orthorhombic TiTaSiGe(1 0 0) slab (space group Pmmn, #59), 3.6-Å-thick slab | DFT-PBEsol | calculated electronic band gap: 0.00 eV
tetragonal ordered Mg0.25Zn0.75Te (space group I-42m, #121) | DFT-PBEsol | calculated electronic band gap: 1.44 eV [experiment: Mg0.25Zn0.75Te (alloy, F-43m): band gap 2.4 eV (UV-vis-NIR transmittance)]
SrPtAs (space group P63/mmc), (11-20) surface, 8.6 Å film | DFT (r2SCAN) | calculated electronic band gap: 0.00 eV [experiment: bulk SrPtAs (P63/mmc): band gap 0 eV (a metal, no gap)]
CsCl-type CsH(1 1 0) slab (space group Pm-3m, #221), 5.4-Å-thick slab | hybrid DFT (HSE06) | calculated electronic band gap: 2.75 eV [experiment: CsH (Fm-3m): band gap 4.4 eV (at zero pressure)]
hexagonal KSnAs(10-10) slab (space group P6_3mc, #186), 3.6-Å-thick slab | rev-vdW-DF2 | calculated electronic band gap: 0.62 eV [experiment: bulk KSnAs (P63mc): band gap 0.65 eV (powder, diffuse reflectance)]
Sr, film, in (10-10) orientation,, ≈11-Å-thick layer | hybrid DFT (HSE06) | calculated electronic band gap: 0.00 eV
rhombohedral NiAl(11-20) slab (space group R-3m, #166), 8.2-Å-thick slab | DFT-PBE | calculated electronic band gap: 0.00 eV [experiment: bulk NiAl (CsCl structure, Pm-3m): band gap 0 eV (metallic, no gap)]
orthorhombic ordered Ge0.5Si0.5O2(1 1 0) slab (space group C222_1, #20), 15.0-Å-thick slab | PBE0@PBE | calculated electronic band gap: 6.94 eV
tetragonal TiNbRu2(1 1 0) slab (space group P4/mmm, #123), 4.3-Å-thick slab | PW91 | calculated electronic band gap: 0.00 eV
fcc Au | TPSS | calculated electronic band gap: 0.00 eV [experiment: band gap 0 eV (a metal, no gap)]
Sb2SeTe2 (space group R3m), sheet, 2 layers | r2SCAN+D4 | calculated electronic band gap: 0.50 eV [experiment: bulk Sb2SeTe2 (alloy, R-3m): band gap 0.24 eV (300 K, infrared transmission)]
monoclinic ordered K2Se2.5S0.5 (space group Cm, #8) | r2SCAN+D3(BJ) | calculated electronic band gap: 1.04 eV
rhombohedral Zn2PI (space group R3m, #160) | PBE+D3 | calculated electronic band gap: 0.81 eV
SnSiO4 (space group P-421m), (100) surface, 8.9 Å film | HSE06@PBE | calculated electronic band gap: 3.79 eV
trigonal ordered Mg0.5Cd0.5S(11-20) slab (space group P3m1, #156), 12.2-Å-thick slab | DFT (r2SCAN) | calculated electronic band gap: 2.81 eV
trigonal AlGaTeSe (space group P3m1, #156) | DFT-PBE | calculated electronic band gap: 0.70 eV
rhombohedral AgCoO2(11-20) slab (space group R-3m, #166), 8.5-Å-thick slab | DFT (r2SCAN) | calculated electronic band gap: 0.51 eV
HgTe (space group I-4m2), (100) surface, 14.7 Å film | DFT (LDA) | calculated electronic band gap: 0.00 eV [experiment: bulk HgTe (F-43m): band gap 0 eV (a semimetal, at an unstated temperature)]
Te, (0001) film, about 12 Å thick, with Se for the outermost Te | r2SCAN+D3(BJ) | calculated electronic band gap: 0.00 eV
zinc-blende AlAs (space group F-43m), (110) surface, 16.2 Å film | WC | calculated electronic band gap: 0.97 eV [experiment: bulk AlAs (F-43m): band gap 2.16 eV (298 K)]
inverse perovskite Sr3PbO | HSEsol | calculated electronic band gap: 0.20 eV
iridarsenite (IrAs2), (0 1 0) face, 12.2-Å-thick slab | DFT-PBEsol | calculated electronic band gap: 0.00 eV [experiment: bulk IrAs2 (arsenopyrite type, P21/c): optical gap 1.0 eV (powder, 298 K, approximate value, diffuse reflectance)]
monoclinic Mg5HgSTe5 (space group Cm, #8) | HSE06@PBE | calculated electronic band gap: 2.32 eV
tetragonal K3NaTa2Nb2O12 (space group P-4m2, #115) | HSE06@PBE | calculated electronic band gap: 3.65 eV